Computed values

According to PBE0@PBE, ordered GeS0.5Se0.25Te0.25 (Pm) (+1% biaxial strain in the (001) plane) has a calculated minimum direct energy gap of 1.857 eV. At the MACE-MPA-0 (machine-learned potential) level, Ta2MoSi6 (I4/mmm) shows an average volume per atom of 14.1 Å³ per atom. According to GGA-PBE, rhodium germanide (RhGe) (Pm-3m) has an average volume per atom of 14.6 Å³ per atom. Experiment gives RhGe (Pnma) a volume of 15.01 Å³/atom (diffraction). According to r²SCAN, HfVTiO6 (P3m1) (at 15 GPa) has an electronic DOS in a window of about ±0.2 eV centered on the Fermi energy of 0.246 states/eV per atom, a spin polarization around the Fermi energy of 100 % and a maximum site-projected spin moment of 1.065 Bohr magnetons.